First-principles data

antifluorite K2Se (Fm-3m), at 2 GPa
functional: DFT-PBEsol
incompressibility: 26 GPa

IrCu (P-6m2)
functional: DFT-PBEsol
incompressibility: 267 GPa

Mo (Im-3m), +3% shear strain between [001] and [110]
functional: DFT-PBEsol
bulk resistivity at room temperature: 5 μΩ-cm
lab value: unstrained Mo (bcc, Im-3m): resistivity 5 μΩ cm (298 K)

BP (Fmm2)
functional: rev-vdW-DF2
volume per atom: 17 A^3/atom
lab value: BP (F-43m): volume 11.77 Å³/atom (diffraction)

NbMoGe4 (P4/mmm)
functional: PET-OMat-S (machine-learned potential)
remark: without LO-TO splitting
highest phonon wavenumber at q = 0 (without LO–TO splitting): 231 1/cm

CoTi3 (P4/mmm)
functional: PET-OMat-S (machine-learned potential)
G_H: 51.19 GPa
E_VRH: 135.5 GPa
C11: 199.2 GPa
C12: 92.87 GPa
C13: 95.77 GPa
C33: 183.5 GPa

rock-salt CaS, -1.2% uniaxial strain along [001]
functional: PBE+D3(BJ)
calculated minimum direct band gap: 3.066 eV
lab value: unstrained CaS (Fm-3m): smallest direct gap 5.3 eV

MgZnTe2 (R3m)
functional: PET-OMAD-S (machine-learned potential)
G_H: 15.77 GPa
E_VRH: 41.86 GPa
C11: 64.35 GPa
C12: 28.79 GPa
C13: 26.33 GPa
C33: 73.31 GPa

NbVN2 (P-6m2)
functional: PET-OMAD-S (machine-learned potential)
remark: without LO-TO splitting
highest phonon wavenumber at q = 0 (without LO–TO splitting): 638 1/cm

ZrAu2In (Fm-3m), on the lattice of ZrCu2In
functional: DFT (LDA)
remark: doubtful
average electron speed at the Fermi level: 7.381 10⁵ m/s

YPS4 (I-4)
functional: DFT-PBEsol
incompressibility: 30 GPa

AlCl3 (R-3c)
functional: DFT-PBE
volume per atom: 21 A^3/atom
lab value: AlCl3 (C2/m): volume 22.09 Å³/atom (diffraction)

CsCl-type CaPd (Pm-3m)
functional: DFT-r2SCAN
volume per atom: 22 A^3/atom

2H-Ag, -0.5% biaxial strain in the (0001) plane
functional: DFT-PBE
calculated energy band gap: 0.0 eV
lab value: unstrained Ag (phase not stated): band gap 0 eV (a metal, no gap)

WC-type ZrTe, +1.2% uniaxial strain along [0001]
functional: DFT-r2SCAN
volume per atom: 24 A^3/atom
lab value: unstrained ZrTe (P-6m2): volume 23.68 Å³/atom (diffraction)

alpha-Zr (P63/mmc)
functional: DFT-r2SCAN
phonon contribution to the basal-plane electrical resistivity at 300 K: 44.36 μΩ-cm
c-axis electron-phonon resistivity at 300 K: 37.95 μΩ-cm
electronic mean free path at T = 300 K: 3.929 nm
lab value: resistivity 40.5 μΩ cm (hcp, 273 K), resistivity 41 μΩ cm (α, 293 K)

zinc-blende BeS (F-43m)
functional: DFT-HSE06
calculated energy band gap: 4.1 eV
lab value: band gap 5.5 eV

KZnP (P-6m2), on the lattice of KZnAs
functional: SCAN
calculated minimum direct band gap: 1.069 eV

InAlN2 (R3m)
functional: PBEsol on HSE06 bands + SOC
μ_h in the basal plane at 300 K: 67.16 cm2/V·s
300 K hole mobility along the crystallographic c axis: 13.45 cm2/V·s
mean μ_p within the strained plane at T = 300 K: 67.16 cm2/V·s
hole mobility perpendicular to the strained plane at 300 K: 13.45 cm2/V·s

YAlN2 (P3m1), at 1.5 GPa
functional: HSE06@PBE
calculated energy band gap: 2.9 eV

hexagonal Li3P, +2% biaxial strain in the (0001) plane, other dimensions held
functional: DFT-PBEsol
remark: without LO-TO splitting
highest phonon wavenumber at q = 0 (without LO–TO splitting): 490 1/cm

wurtzite CdS, at 2 GPa
functional: DFT-PBEsol
lowest q = 0 optical phonon frequency ν_opt (minus sign if imaginary): 37.16 1/cm
direction-averaged lattice contribution to the thermal conductivity at 300 K: 10.74 W/(m·K)
κ_L (⊥ c, 300 K): 10.43 W/(m·K)
phonon thermal conductivity along the c-axis at 300 K: 11.36 W/(m·K)
average lattice thermal conductivity of the isotopically pure crystal at 300 K: 11.22 W/(m·K)
lab value: CdS (P63mc) at ambient pressure: thermal conductivity 20 W/(m K) (300 K, approximate); CdS (greenockite, P63mc) at ambient pressure: thermal conductivity 14 W/(m K) (in the basal plane); CdS (wurtzite, P63mc) at ambient pressure: thermal conductivity 0.2 W/(cm K) (along c)

chalcopyrite LiGaTe2, at 0.5 GPa
functional: DFT-PBEsol
remark: without LO-TO splitting
highest phonon wavenumber at q = 0 (without LO–TO splitting): 333 1/cm
lab value: LiGaTe2 (I-42d) at ambient pressure: highest zone-centre phonon 340 cm⁻¹ (Raman and infrared spectra)

cubic BAs
functional: GFN1-xTB (tight binding)
CBM effective mass: 0.35 m_0

K4BeAs2 (R-3m)
functional: DFT-PBEsol
calculated energy band gap: 0.9 eV

fcc Pd, +0.75% biaxial strain in the (001) plane
functional: DFT-r2SCAN
bulk resistivity at room temperature: 10 μΩ-cm
lab value: unstrained Pd (fcc, Fm-3m): resistivity 10.8 μΩ cm (273 K)

Mg3PbSe4 (P-43m)
functional: DFT-PBEsol
incompressibility: 43 GPa

rock-salt KBr (Fm-3m)
functional: r²SCAN+rVV10
volume per atom: 35 A^3/atom
lab value: volume 35.94 Å³/atom (diffraction)

BN (P-6m2)
functional: GFN1-xTB (tight binding)
calculated minimum direct band gap: 3.972 eV
lab value: BN (hexagonal (layered), P63/mmc): smallest direct gap 6.42 eV (film, 300 K, photocurrent excitation spectroscopy)

RhNiTi2 (P4/mmm)
functional: DFT-PBEsol
E_f: -0.6 eV per atom

rock-salt SrSe (Fm-3m)
functional: DFT-PBEsol
ν (Hill average): 0.235
polycrystalline longitudinal sound velocity: 4.268 km/s
v_t (polycrystal): 2.511 km/s
Debye temperature derived from elastic moduli: 267.1 K

sphalerite-type CdTe, at 3 GPa
functional: DFT-PBEsol
unit-cell parameter a: 6.359 Å
density: 6.200 g/cm³
average nearest-neighbor distance: 2.753 Å
smallest first-neighbour distance of cadmium: 2.753 Å
longest Cd bond length in the first coordination shell: 2.753 Å
volume strain ε_V: -6.046 %
lab value: CdTe (F-43m) at ambient pressure: density 5.86 g/cm³ (300 K); CdTe (zincblende, F-43m) at ambient pressure: a = 6.481 Å (300 K)